DFT results

BN (space group Fmm2) ((010) plane strained biaxially by +4.5%, remaining dimensions unchanged) was studied in rev-vdW-DF2 (remark: without LO-TO splitting), where its top optical phonon equals 1111 cm⁻¹. In experiments on unstrained BN (hexagonal, P63/mmc), the highest zone-centre phonon is 1370 cm⁻¹ (Lorentz oscillator parameters from literature infrared data). Within PBEsol, LiPdPt$_{3}$ (space group P2/m) is found to have a density of states within about 0.4 eV of the Fermi level of 0.825 states/eV per atom. rutile NbO$_{2}$ was studied in PBEsol, where its volume equals 12 Å³ per atom. In experiments on NbO2 (I41/a), the volume is 11.72 Å³/atom (diffraction). Within PBE+D4, CdHg2Te3 (space group C2) (+1.5% uniaxial strain along [100], other dimensions held) is found to have a mean electron mass of 0.35 electron masses. Within PBE, rhombohedral In$_{2}$O$_{3}$ ((0001) plane strained biaxially by -2%) is found to have a strain normal to the (0001) plane of 2.079 %. Within HSE06@PBE, O$_{9}$TeW$_{2}$ (space group Cmmm) is found to have a calculated band gap of 2.3 eV. Cl$_{3}$CsSr (space group Cm) was studied in PBEsol, where its mean distance from the Cl site to its 2 nearest neighbours equals 2.815 Å. Within TPSS, ordered AlSb$_{0.25}$As$_{0.75}$ (space group P$\bar{4}$3m) is found to have a hole mass (harmonic mean over directions) of 0.218 m_e, a shear modulus (Hill average) of 37.42 GPa, a Young's modulus (Hill average) of 94.12 GPa, an elastic constant C11 of 98.85 GPa and an elastic constant C12 of 47.62 GPa.